compound, space group, system, method, remark, result, measured
K₂PtBr₄, No. 123, "+2% (001) biaxial strain, out-of-plane dimension fixed", PET-MAD-S 1.6 (machine-learned potential), -, "strain energy E_s 2.557 meV per atom; average in-plane normal stress (+ tensile, − compressive) 0.520 GPa", -
ZnO, F-43m, at 3 GPa, PBEsol, -, unit-cell parameter a 4.521 Å; theoretical density 5.848 g/cm^3; mean NN distance 1.958 Å; shortest O nearest-neighbour distance 1.958 Å; largest O–ligand distance in the first coordination shell 1.958 Å; volume strain ε_V -1.922 %, "ZnO (zinc-blende, F-43m) at ambient pressure: a = 4.47 Å; ZnO (zincite, P63mc) at ambient pressure: density 5.67 g/cm³"
AlScIn2N4, I-4m2, -, optB88-vdW, -, orientationally averaged effective hole mass (harmonic average) 0.855 m_0, -
NaCl-type AgCl, -, -, PBEsol, -, average volume per atom 20.2 A^3/atom, volume 21.33 Å³/atom (diffraction)
NiCuAl, No. 156, -, PBEsol, -, N(E) within ~0.2 eV of E_F 0.540 states/eV per atom; average Fermi velocity 4.927 10⁵ m/s; VRH shear modulus G 59.26 GPa; E_Hill 157.4 GPa; elastic tensor component C11 232.6 GPa; elastic tensor component C12 108.6 GPa, -
IrPtAl₂, No. 123, -, RPBE, -, N(E) within ~0.2 eV of E_F 0.242 states/eV per atom; average Fermi velocity 8.581 10⁵ m/s, -
rock-salt SrO, No. 225, -, PBEsol, -, K_0 94 GPa, "bulk modulus 87.3 GPa (298 K, adiabatic)"
cubic BAs, -, under uniaxial strain of -0.75% in the [110] direction, PBEsol, without LO-TO splitting, ω_max(Γ) 699 cm⁻¹, "unstrained BAs (zinc blende, F-43m): highest zone-centre phonon 698 cm⁻¹ (single crystal, 294 K, Raman spectroscopy)"